formula & space group & system & functional & remark & result & experiment \\
\hline
ThOs$_{2}$Si$_{2}$(100) slab & I4/mmm & 8.4 Å film & rVV10 & doubtful: it includes the strain energy of another functional's geometry & surface energy 2.31 J/m2 & - \\
PbBr2 & Cmce & sheet, 4 layers & DFT (PBE) & - & calculated smallest direct gap 2.611 eV & bulk PbBr2 (Pnma): band gap = 4.1 eV (8 K, two-photon excitation spectroscopy) \\
GeSb$_{2}$Se$_{4}$ & R3m & - & DFT-LDA & doubtful: the gap is so narrow that the bands may be inverted & mean electron effective mass 0.12 m_e & - \\
PbGeO3 & Pm-3m & - & DFT (PBEsol) & - & lattice constant a 3.842 Å & - \\